We ran hybrid DFT (HSE06) on the CsK$_2$OsO$_4$(100) surface in I$\bar{4}$m2 (film thickness 12.8 Å) and found that its calculated energy band gap is 1.08 eV.

We ran DFT (LDA) on a 2D form of platinum ditelluride in P6$_3$mc (3 ML) and found that its calculated energy band gap is 0.00 eV. Experimentally, PtTe2 (layered 1T, P-3m1) has a band gap of 0.5 eV (monolayer, scanning tunneling spectroscopy).

When the Ra$_2$SrPo$_3$(10$\bar{1}$0) surface in P$\bar{3}$m1 (film thickness 4.4 Å) is calculated with HISS, the calculated energy band gap is 0.75 eV.

We ran rev-vdW-DF2 on the Sc$_5$AsSe$_4$(100) surface in Immm (film thickness 5.7 Å) and found that its calculated energy band gap is 0.00 eV.